| Compound | Symmetry | System | expt. | Method | Remark | Computed electronic band gap [eV] |
|---|---|---|---|---|---|---|
| ordered Cs0.5Rb0.5AuTeSe2 | C2 | under uniaxial strain of -0.5% in the [100] direction | - | HISS | - | 2.02 |
| SnInSb | P63mc | - | - | rSCAN | - | 0.00 |
| rutile SnO2 | P42/mnm | at 4.5 GPa | SnO2 (rutile, P42/mnm) at ambient pressure: band gap 3.7 eV (0 K) | DFT-HSE06 | - | 3.17 |
| ZrNbO4F | P2221 | - | - | DFT-r2SCAN | - | 3.60 |
| BiMgO3 | R-3 | under biaxial strain of +2% in the (10-10) plane | - | DFT-HSE06 | - | 1.77 |
| ordered CdBr0.5Cl2.5 | C2 | - | - | evGW0@r2SCAN | - | 5.99 |
| Co4Rh | I4/m | - | - | HSE03 | - | 0.00 |
| CrAl4 | Im-3m | - | - | HISS | - | 0.22 |
| alpha-cristobalite SiO2 | P41212 | -0.5% biaxial strain in the (001) plane | unstrained SiO2 (quartz, P3121): band gap 9.0 eV (approximate) | DFT-HSE06 | - | 7.45 |
| Zn4NaAs3 | R-3m | - | - | DFT-HSE06 | doubtful | 0.68 |
| AuSc2Ag | Fm-3m | fixed MgSc2Au cell | - | DFT-HSE06 | - | 0.00 |
| MgTe | F-43m | +2.4% uniaxial strain along [110], other dimensions held | unstrained MgTe (F-43m): band gap 3.6 eV | DFT (LDA) | - | 2.23 |
| SnRh2Y | I4/mmm | strained +4.5% in shear between [110] and [001] | - | HISS | - | 0.00 |
| Al2Se5 | C2/m | -1% uniaxial strain along [010] | - | HSE06+D3(BJ) | doubtful: the k-points may have missed a band edge, or a crossing of bands | 2.09 |
| In2C3N6 | C2/m | under uniaxial strain of -3% in the [100] direction | - | DFT-HSE06 | - | 2.73 |
| InYO3 | Pna21 | fixed BiInO3 cell | unstrained InYO3 (P63cm): band gap 3.8 eV (powder, diffuse reflectance edge) | PBEsol0 | - | 4.25 |